[BEEF-vdW] MoO₃ (Cmcm, No. 63), under uniaxial strain of +0.5% in the [010] direction (remark: doubtful: it relaxed to a cell whose proportions differ from the given one's by over 8%): V/N = 14 A^3/atom; vs experimental value: unstrained MoO3 (Pnma): volume = 12.69 Å³/atom (diffraction)
[PBEsol] LiZn₂GaS₄ (I-42m, No. 121), -0.8% (100) biaxial strain: V/N = 19 A^3/atom
[PET-MAD-S 1.6 (machine-learned potential)] TiCuB (P-3m1, No. 164), +1.5% (0001) biaxial strain: V/N = 12 A^3/atom
[SevenNet-l3i5 (machine-learned potential)] NaGaPH (P6₃mc, No. 186): V/N = 17 A^3/atom
[r2SCAN] ordered GaTe₀.₅S₀.₅ (P4/mmm, No. 123), P = 4 GPa: V/N = 21 A^3/atom
[PBEsol] Cd₂HgSe₂Te (P3m1, No. 156): V/N = 30 A^3/atom
[r2SCAN+D3(BJ)] NbF₄ (I4/mmm, No. 139), +3% (001) biaxial strain: V/N = 14 A^3/atom
[HSE06] Y₂Cu₄As₅ (I4/mmm, No. 139): V/N = 18 A^3/atom